Calculated properties

crystal  space group  case  theory  remark  result  experiment
complex of BCl$_2$CH$_2$CH$_3$ with Al(C$_2$H$_5$)$_2$Cl formed when BCl$_3$ and Al(C$_2$H$_5$)$_3$ exchange ligands in the gas phase  -  S = 0  ωB97X-D3(BJ)  -  entropy at 298 K and 1 bar relative to the separated reactants -181.7 J/(mol K); Cl-Al distance (additional bond between the two reactants) 2.31 Å; Cl-Al Mayer bond order (additional bond between the two reactants) 0.61; total Hirshfeld charge on the first reactant's atoms -0.01 e  -
AlN(10-10), with one OH on each top Al and one H on each top N, after adsorbing 6.5 HCl per nm²  -  reaction HCl(g) → HCl(surface, split or whole), 0.93 nm² cell  HSE06//r²SCAN+rVV10  not checked against measurements; a rebuilt layer, which a real surface needn't reach; the starting surface has a lower form  mean reaction energy (from zero up to this coverage) -1.07 eV; mean reaction energy (from 4.3 per nm² up to this coverage) -1.28 eV  -
the gas-phase dissociation MoMeF2 → MoF2 + CH3  -  -  CCSD(T)//ωB97X-D3(BJ)  not checked against measurements  bond dissociation energy at 0 K 2.60 eV  -
SiH$_2$Cl$_2$ on a-Al$_2$O$_3$ with 7.2 F per nm²  -  associative (non-dissociative) adsorption at 0.90 nm⁻²  HSE06-D3//r²SCAN+rVV10  not checked against measurements; one small patch, and a learned potential made the glass; the surface is metastable, as it has a lower form  adsorption energy (negative if bound) -0.80 eV  -
gas-phase dissociation SnMe3(iPr)⁺ → SnMe2(iPr)⁺ + CH3  -  -  ωB97M-V//ωB97X-D3(BJ)  not checked against measurements  dissociation energy at 0 K 1.40 eV  -
Si  Fd-3m  cleavage through a sheet of interstitial He in the (111) plane, 1.95 He per nm² or 1 per 4 primitive cells of the plane, neutral cell, cut between atomic planes 2.36 Å apart  r2SCAN meta-GGA  on a k-mesh that may miss the band edges  calculated band gap (at a rigid opening of 0.25 Å) 0.81 eV; calculated band gap (at a rigid opening of 0.45 Å) 0.76 eV; calculated band gap (at a rigid opening of 0.61 Å) 0.67 eV; calculated band gap (at a rigid opening of 0.65 Å) 0.64 eV; calculated band gap (at a rigid opening of 0.9 Å) 0.45 eV; calculated band gap (at a rigid opening of 1.4 Å) 0.19 eV  -
melt-quenched amorphous InGaZnO$_4$ (quench rate 270 K/ps)  -  O atom (bonded to 2 Ga and 1 Zn; 3.98 Å from the defect) at interstitial H (charge -1; as a hydroxyl; nearest metals Ga at 2.2 Å, Ga at 2.3 Å, Ga at 2.6 Å, Zn at 2.7 Å and Ga at 2.8 Å)  HSE06 on r²SCAN geometries  such values missed their lab check; a learned potential made the glass; metals trap two of the electrons, and in HSE06 such forms are almost never as stable as charge +1; includes a lasting rearrangement of the glass  quadrupole coupling C_Q of ¹⁷O 5.14 MHz  -
dissociation of adsorbed CH$_2$C to adsorbed CH$_2$ and C on the Al termination of γ-TiAl(110)  -  -  harmonic transition-state theory on RPBE//rev-vdW-DF2  -  log10 of the forward rate constant in s⁻¹ (200 °C) -2.5; log10 of the forward rate constant in s⁻¹ (300 °C) 0.1; log10 of the forward rate constant in s⁻¹ (400 °C) 2.0; log10 of the backward rate constant in s⁻¹ (300 °C, per site at unit coverages) -0.3  -
bixbyite In2O3  Ia-3  W on In's site next to interstitial O, charge +1, on the In site with 6 O at 2.13 to 2.23 Å, atom: O with 1 W at 1.84 Å, 2 In at 2.20 to 2.32 Å and 2 O at 2.32 to 2.39 Å, part of the defect  PBEsol ΔSCF on r²SCAN geometries  such values missed their lab check  core-level O 1s binding-energy shift (relative to the perfect crystal) 0.29 eV  -
wurtzite-type AlN with calcium substituted on 4.17% and zirconium on 4.17% of the cation sites  -  unstressed, one Al$_{44}$Ca$_2$Zr$_2$N$_{48}$ SQS, uniform polarity inversion across the flat-layer hexagonal state  HSE06 on r²SCAN+rVV10 geometries  not checked against measurements  switching barrier 200.2 meV per formula unit  -
hydrolysis of the Ge-Ge bond in GeH(GeH$_3$)$_2$-GeH$_3$ (a cluster model of germanium) in aqueous solution  -  microsolvated by 3 additional waters, in pure water, direct adduct-free channel  PBE0-D3(BJ)/SMD//B3LYP-D4  this method missed its lab check; the change with temperature is unreliable; rough, as its top isn't a saddle; ωB97M-V's barriers for Ge and SiGe are far above those from measured etch rates  log10 of the Eyring rate per bond in s⁻¹ (80 °C, in pure water) -14.8; log10 of the Eyring rate per bond in s⁻¹ (160 °C, in pure water) -11.0  -
wurtzite-structure Al$_{0.67}$Sc$_{0.33}$N with 16.7% of its cation sites occupied by La  -  relaxed lattice parameters and positions (zero stress), one Al$_{24}$Sc$_{16}$La$_8$N$_{48}$ SQS, no configurational averaging  HSE06 hybrid DFT  -  longitudinal sound speed along c at open circuit 7.41 km/s  -
molecular N$_2$ interstitial defect in amorphous InGaO (In/Ga = 1/1)  -  E$_F$ = E$_{CBM}$, with respect to N$_2$(g), site bordering a void, geometry at charge 0: N$_2$ molecule, one N with d(N–In) = 2.50 Å, the other without metal bonds  HSE06 (relaxed in HSE06)  a learned potential made the glass; not checked against measurements; without dispersion; one site in one model  formation energy (charge 0) 1.56 eV  -
gas-phase reaction Al(CH3)3 + SiCl(OSiH3)3 → Al(CH3)2Cl + Si(CH3)(OSiH3)3  -  second reactant: a molecular model of a chloride; surface modeled: silica  PW6B95-D3(BJ)//ωB97X-D3(BJ)  not checked against measurements  activation enthalpy at 298 K (from separated reactants, singlet path) 55.8 kJ/mol  -
gaseous Zn(OH)(iPr-amd)⁺  -  doublet, cation of: (N,N'-diisopropylacetamidinato)(hydroxo)zinc  ωB97X-D3(BJ)  -  zero-point energy 7.011 eV  -
pristine Co(0001)  -  reaction Hf(NMe2)4 → Hf(NMe2)3* + NMe2* (Hf(NMe2)4 = tetrakis(dimethylamido)hafnium) at a full inhibitor layer of aniline (bound by aniline → C6H6N* + ½ H2; 2.0 per nm²), less one molecule per cell,, 1.47 nm² of surface per supercell  rev-vdW-DF2//r²SCAN+rVV10  not checked against measurements  reaction energy (from the separated reactants to the adsorbed products) -1.60 eV  -
gas-phase dissociative electron attachment e⁻ + SnCl(NMe2) → Sn(NMe2) + Cl⁻  -  -  PBE0-D3(BJ)//ωB97X-D3(BJ)  not checked against measurements  thermochemical threshold energy at 0 K 0.59 eV  -
vacancy-compensated Ba-doped Pca2₁ ZrO$_2$, Ba on 6.25% of cation sites and vacancies on 3.12% of O sites  -  one Zr$_{30}$Ba$_2$O$_{62}$ quasi-random supercell as a single-domain (001) film, equibiaxial strain of 0%, Voigt axes set with 1 on the long axis and 3 on the polarization vector counted from the fluorite structure  DFT-LDA  not checked against measurements  piezoelectric constant e33 -1.95 C/m²; piezoelectric constant e31 -1.12 C/m²; piezoelectric constant e32 -2.16 C/m²; piezoelectric constant e15 -0.20 C/m²; piezoelectric constant e24 0.57 C/m²  -
P2_ad → 2 P_ad on Mo(110)  -  -  harmonic transition-state theory on RPBE//rev-vdW-DF2  no saddle was found on the path  log10 of the backward rate constant in s⁻¹ (300 °C, per site at unit coverages) 1.1  -
reaction Mo(C$_6$H$_6$)$_2$(gas) + 2 SiH$_2$I$_2$(gas) ⟶ MoSi$_2$(solid) + 2 C$_6$H$_6$(gas) + 4 HI(gas)  -  -  rev-vdW-DF2  this method missed its lab check, putting depositions too far uphill  electronic reaction energy -0.64 eV; reaction free energy with each gas at 1 bar (200 °C) -2.60 eV; reaction free energy with each gas at 1 bar (300 °C) -2.97 eV; reaction free energy with each gas at 1 bar (400 °C) -3.34 eV  -
the reaction cyclo[CH2CH2CH2CH2CH2]* → cyclo[CH2CH2CH2CH2CH]* + H* on Ir(111)  -  -  optB88-vdW//rev-vdW-DF2  the same calculation in rev-vdW-DF2 missed its lab check  activation barrier from the adsorbed reactant 0.69 eV; energy of the transition state relative to the gas-phase reactant 0.00 eV  -
the gas-phase dissociative electron attachment e⁻ + C5Me5H → C5Me5 + H⁻  -  parent molecule: pentamethylcyclopentadiene  r²SCAN-D4//ωB97X-D3(BJ)  not checked against measurements  thermochemical threshold energy at 0 K 2.38 eV  -
gas-phase reaction HfI4 + SiH(OSiH3)3 → Hf(Si(OSiH3)3)I3 + HI  -  second reactant: a molecular model of a hydride; surface modeled: silica  ωB97X-D3(BJ)  the new group bends back onto the metal, which a surface may not allow  Hf-Si distance (new bond in the first product) 2.59 Å; Hf-Si Mayer bond order (new bond in the first product) 0.91; Hirshfeld charge on the Hf in the first product 0.37 e  -
free-standing (110) slab of polar orthorhombic (Pca21) Hf$_{0.5}$Zr$_{0.5}$O$_2$ with 3 cation layers  -  P ∥ c, alternating Hf/Zr planes, unpassivated  r²SCAN+rVV10  the same calculation in HSE06 missed its lab check; it may have no barrier to the lower form; only metastable; the k-mesh can miss a band edge  ionisation energy (from the bulk band edge, face with the higher vacuum level) 5.89 eV; ionisation energy (from the bulk band edge, face with the lower vacuum level) 5.86 eV  -
MoF$_6$* + H* -> MoF$_5$* + HF* step on the Si-terminated Mo$_5$Si$_3$(110) slab  -  -  harmonic transition-state theory on RPBE//rev-vdW-DF2  a much lower path may exist; DFT didn't follow the whole path  log10 of the forward rate constant in s⁻¹ (200 °C, per site at unit coverages) -8.4; log10 of the forward rate constant in s⁻¹ (300 °C, per site at unit coverages) -4.7; log10 of the forward rate constant in s⁻¹ (400 °C, per site at unit coverages) -2.1; log10 of the backward rate constant in s⁻¹ (300 °C, per site at unit coverages) -0.6  -
V_O defect in the interface region of Al$_2$O$_3$ on Ge(001)  -  0.4 Å into the amorphous Al2O3 from interface 1, the upper (001) face of Ge against Al2O3, total charge +1, reaction: H in the O vacancy → the vacancy + H on a nearby anion  r2SCAN meta-GGA  one path at one site in one model; an end point may not be fully relaxed; may include a change elsewhere in the stack; the products have a lower arrangement; only H's modes are counted, with one too many at the saddle; not checked against measurements  zero-point correction to the forward barrier (with hydrogen) 0.090 eV; zero-point correction to the forward barrier (with deuterium) 0.064 eV; zero-point correction to the reverse barrier (with hydrogen) -0.006 eV; zero-point correction to the reverse barrier (with deuterium) -0.004 eV; zero-point correction to the reaction energy (with hydrogen) 0.096 eV; zero-point correction to the reaction energy (with deuterium) 0.068 eV  -
AlF$_3$ in amorphous form  -  reaction Al* + 3 F* + CH4(g) → Al vacancy + AlF2(CH3)(g) + HF(g) at a top Al atom (originally bonded to 5 F), periodic surface cell, 1.39 nm² in area  RPBE//r²SCAN+rVV10  r2SCAN+rVV10 missed its lab check on which materials etch; one site of one small amorphous model  overall reaction energy per atom removed 4.06 eV  -
cubic YSn$_3$  -  -  RPBE  -  lattice constant a 4.771 Å  a = 4.667 Å (experimental value quoted from Kawashima et al.)
O monomer on Ti(0001)  -  -  transition-state theory on PBEsol  the same calculation in r2SCAN+rVV10 missed its lab check on barriers; the program warned about an electronic state  rate per path of hopping in the easiest direction (25 °C) 31 s⁻¹; rate per path of hopping in the easiest direction (100 °C) 6300 s⁻¹; rate per path of hopping in the easiest direction (250 °C) 2.7e+06 s⁻¹; rate per path of hopping in the easiest direction (400 °C) 7.7e+07 s⁻¹  -
free pair of neutral silicon and potassium atoms  -  lowest electronic state found, unrestricted calculation  scalar-relativistic r²SCAN  -  net number of unpaired spins (1.6 Å apart) 1; net number of unpaired spins (1.8 Å apart) 1; net number of unpaired spins (2 Å apart) 1; net number of unpaired spins (2.2 Å apart) 3; net number of unpaired spins (2.4 Å apart) 3; net number of unpaired spins (2.6 Å apart) 3  -
clean TiN(100)  -  reaction Ru(tmm)(CO)3 → Ru(tmm)(CO)2* + CO* (Ru(tmm)(CO)3 = tricarbonyl(trimethylenemethane)ruthenium) at a full inhibitor layer of 1-hexyne (bound by BuCCH → C6H9* + ½ H2; 5.6 per nm²), 1.78 nm² of surface per supercell  r²SCAN+rVV10  not checked against measurements; a higher saddle may lie on the way; a spectator ligand has slipped on or left its metal; an unconfirmed saddle; its electronic state is in doubt; the inhibitors move aside, over an unknown barrier  activation barrier (from the adsorbed state) 2.55 eV  -
monoclinic HfO$_2$  P2$_1$/c  interstitial nickel atom ($\mathrm{Ni_{i}}$), charge +3, spin 1/2, about C1 symmetry, nucleus: O with 1 Ni at 1.83 Å and 3 Hf at 2.18 to 2.22 Å, 1.83 Å from the atom with the most spin, the lower in isotropic coupling's size of 2 such  PBEsol on HSE06 geometries  -  isotropic ¹⁷O hyperfine coupling a -2.18 MHz; axial ¹⁷O hyperfine coupling b (A∥ = a + 2b) 2.47 MHz; quadrupole coupling eQVzz/h of ¹⁷O -5.65 MHz; net spin on the atom (in its Voronoi cell) 0.007 electrons  -